Q: What does PBEsol give for Ga3PAs2 (I-4m2) (using the Al3PAs2 cell parameters) (remark: without LO-TO splitting)?
A: The highest zone-center phonon frequency is 342 cm⁻¹.

Task: estimate the PBE result for Sc2YN3 (P-3m1) (under uniaxial strain of +2% in the [0001] direction, other dimensions fixed) (remark: without LO-TO splitting).
Answer: highest zone-center phonon frequency 589 cm⁻¹

Task: estimate the PBEsol result for B2 GaNi (Pm-3m) ((110) in-plane biaxial strain of -3%, no out-of-plane cell relaxation) (remark: without LO-TO splitting).
Answer: highest zone-center phonon frequency 268 cm⁻¹

Q: What does PBEsol give for SnCdLi2S4 (Pmn2_1) ((001) biaxial strain, ε = +1.2%) (remark: without LO-TO splitting)?
A: The highest zone-center phonon frequency is 388 cm⁻¹.

Q: What does PET-OMat-S (machine-learned potential) give for In2Cu (Fm-3m) (remark: without LO-TO splitting)?
A: The highest zone-center phonon frequency is 139 cm⁻¹.

Task: estimate the MACE-MPA-0 (machine-learned potential) result for IrO2 (P42/mnm) (+1.5% biaxial strain in the (110) plane, other dimensions held) (remark: without LO-TO splitting).
Answer: highest zone-center phonon frequency 631 cm⁻¹
Experimentally, unstrained IrO2 (rutile, P42/mnm) has a highest zone-centre phonon of 752 cm⁻¹ (Raman scattering).

Q: What does PET-MAD-S 1.6 (machine-learned potential) give for In2Ga3Sb5 (Imm2) (remark: without LO-TO splitting)?
A: The highest zone-center phonon frequency is 211 cm⁻¹.

Task: estimate the GFN1-xTB (tight binding) result for SnSi5C4Ge2 (P3m1) (remark: without LO-TO splitting).
Answer: highest zone-center phonon frequency 826 cm⁻¹

Task: estimate the PET-OMAD-S+D3(BJ) (machine-learned potential) result for Ga8Se7S (Pm) (remark: without LO-TO splitting).
Answer: highest zone-center phonon frequency 323 cm⁻¹

Q: What does PBE give for GeSi2N4 (Pm) (pressure: 5 GPa) (remark: without LO-TO splitting)?
A: The highest zone-center phonon frequency is 1026 cm⁻¹.

Task: estimate the PBEsol result for cubic PbZrO3 (Pm-3m) (on the lattice of BaZrO3) (remark: without LO-TO splitting).
Answer: highest zone-center phonon frequency 508 cm⁻¹

Task: estimate the MACE-MPA-0 (machine-learned potential) result for Nb2Zr2HfO10 (R-3m) (remark: without LO-TO splitting).
Answer: highest zone-center phonon frequency 543 cm⁻¹